According to SevenNet-0 (machine-learned potential), MgZnSn2As4 (Aem2) has a cell volume per atom of 27.6 A^3/atom.

According to r²SCAN, Ag7Zn3 (C2/m) has a cell volume per atom of 16.3 A^3/atom.

According to r2SCANh, HfVBr6 (P-31m) (FM configuration) has a net spin moment of 0.38 μB per atom.

At the EAM (force field) level, W2NiPt (P4/mmm) shows a cell volume per atom of 15.2 A^3/atom.

According to r²SCAN, Lu2Mo2C3 (C2/m) has a DOS near EF (about ±0.2 eV) of 0.299 states/eV per atom.

According to PET-OMAD-S (machine-learned potential), NaLa2TaO6 (P21/c) (-1% (001) biaxial strain) has a cell volume per atom of 14.0 A^3/atom.

At the PET-OMat-S (machine-learned potential) level, CsCl-type CoAl shows a cell volume per atom of 11.6 A^3/atom.

According to GGA-PBEsol, CdMnTe2 (Cm) has a net spin moment of 0.00 μB per atom.

At the GGA-PBEsol level, Cd3HgSeTe3 (P3m1) shows a second-order elastic constant C44 of 11.49 GPa, a ν_VRH of 0.360, a polycrystalline longitudinal elastic wave velocity vl of 3.112 km/s, a speed of sound (shear waves, polycrystal) of 1.456 km/s and a θD^el of 152.4 K.

At the HSE06 level, Sr2Pb3O8 (C2/m) shows a formation energy from the elements of -1.56 eV atom⁻¹.

At the HSE06 level, RbHSe (P21/m) shows a calculated bandgap of 3.60 eV.

According to rVV10, C22F14 (C2/m) (under an applied pressure of 2 GPa) has a cell volume per atom of 11.1 A^3/atom. In the lab, C22F14 (C2/m) at ambient pressure shows a volume of 12.50 Å³/atom (diffraction).

At the GGA-PBEsol level, Sc2SnN (P63/mmc) shows a formation energy from the elements of -1.42 eV atom⁻¹.

At the r²SCAN level, Hf2CrSi6 (C222) shows a formation energy from the elements of -0.29 eV atom⁻¹.

According to HSE03, CaLaRu4Ge4 (P4/mmm) has a DOS near EF (about ±0.2 eV) of 0.378 states/eV per atom.

According to r²SCAN, TiTa2Mo6 (P-31m) has a calculated bandgap of 0.00 eV.